Simulation summary

According to GLLB-SC, ordered Mg₀.₅Hg₀.₂₅Zn₀.₂₅S in I4̄2m has a hole eff. mass (directional harmonic avg.) of 0.551 m_0.

In the lab, C2H6Cd (P21/c) at ambient pressure shows a volume of 11.16 Å³/atom (150 K, diffraction). At the PET-OMat-S+D3(BJ) (machine-learned potential) level, C2H6Cd in P21/c (at 2 GPa) shows a volume of 8.8 Å^3/atom.